compound & symmetry & case & theory & energy of formation [eV per atom] & observed \\
\hline
Cu$_3$GaO$_6$ & Ia$\bar{3}$, #206 & - & DFT (r2SCAN) & -0.9 & - \\
Tl2O3 & R-3 & - & DFT (r2SCAN) & -0.7 & Tl2O3 (C-M2O3 type, Ia-3): formation enthalpy -395 kJ/mol (298 K) \\
VZnC & P1, #1 & - & DFT (r2SCAN) & -0.3 & - \\
GeB$_2$Se$_5$ & P$\bar{1}$, #2 & - & r²SCAN+rVV10 & -0.2 & - \\
Hf$_6$V$_2$Ge & P6$_3$/mmc, #194 & - & DFT (r2SCAN) & -0.1 & - \\
WSeF$_2$ & Cmme, #67 & - & r²SCAN+U+rVV10 & -1.7 & - \\
Li$_2$Ba$_4$TiTcO$_6$F$_6$ & I4/mmm, #139 & - & r²SCAN+rVV10 & -3.4 & - \\
MgBeO$_2$ & Pca2$_1$, #29 & - & DFT (r2SCAN) & -2.9 & - \\
RuB$_3$ & P$\bar{3}$m1, #164 & - & DFT (r2SCAN) & -0.2 & - \\
Zn$_3$Sc$_2$N$_4$ & P$\bar{3}$m1, #164 & - & DFT (r2SCAN) & -1.0 & - \\
TlInSiF$_6$ & P3m1, #156 & - & r²SCAN+rVV10 & -2.8 & - \\
La$_2$YRhO$_6$ & P2$_1$/m, #11 & - & DFT (r2SCAN) & -3.0 & - \\
Sc2ZrTaN5 & C2/m & - & DFT (r2SCAN) & -1.8 & - \\
Ag$_2$HfVO$_5$ & C2/c, #15 & - & r²SCAN+U & -2.2 & - \\
Ag$_2$HfTiO$_5$ & P1, #1 & - & DFT (r2SCAN) & -2.4 & - \\
NbVMn4 & F-43m & - & DFT (r2SCAN) & 0.0 & - \\
YNb2O3 & P-1 & - & DFT (r2SCAN) & -2.7 & - \\
K$_2$Li$_{10}$Ca$_7$B$_{48}$F$_{12}$ & P4/mmm, #123 & non-spin-polarized & r²SCAN+rVV10 & -1.2 & - \\
Li$_2$CuO$_2$ & Immm, #71 & - & r²SCAN+U+rVV10 & -1.6 & formation enthalpy -780.6 kJ/mol (powder, 298 K, HCl solution calorimetry at room temperature) \\
ZrRuO4 & P21/c & - & DFT (r2SCAN) & -2.4 & - \\
BaCo$_2$NbN$_3$ & P$\bar{4}$m2, #115 & - & DFT (r2SCAN) & -0.6 & - \\
IrO$_2$ & Pbcn, #60 & - & r²SCAN+rVV10 & -0.9 & IrO2 (P42/mnm): formation enthalpy -249.4 kJ/mol, or -0.8615 eV/atom \\
VCrSn & P4/nmm, #129 & - & DFT (r2SCAN) & 0.0 & - \\
Nb$_3$Ni$_2$Si$_3$ & Cmcm, #63 & - & DFT (r2SCAN) & -0.7 & - \\
Nb3CrMn2Si3 & Amm2 & - & DFT (r2SCAN) & -0.5 & - \\
CuCoInO4 & Cm & - & r²SCAN+U & -1.3 & - \\
Co$_4$ZnGa$_3$ & Im$\bar{3}$m, #229 & - & DFT (r2SCAN) & -0.1 & - \\
Sc4V4SnGe3 & Amm2 & - & DFT (r2SCAN) & -0.6 & - \\
BaTiO & P2, #3 & - & DFT (r2SCAN) & -1.9 & - \\
Na4Ir3O8 & P4132 & - & DFT (r2SCAN) & -1.3 & - \\
NiTeO4 & P21212 & - & r²SCAN+U & -1.2 & - \\
BaLa$_5$Ir$_3$ & P$\bar{6}$m2, #187 & - & DFT (r2SCAN) & -0.5 & - \\